Calculated properties

ordered CdS₀.₅Se₀.₅ in R3m, #160
functional: PET-OMat-S (machine-learned potential)
volume: 28 Å³ per atom

GeS in P3m1
functional: HSE06
calculated smallest direct gap: 2.459 eV
experimental value: GeS (Pnma): smallest direct gap 1.6 eV (single crystal, room-temperature absorption)

Ba₂Zn₃ in Immm, #71
functional: BLYP
density of states within about 0.2 eV of the Fermi level: 0.686 states/eV per atom

SnMoS4 in Cm, on the lattice of SnMoSe4
functional: r2SCAN
calculated band gap: 0.0 eV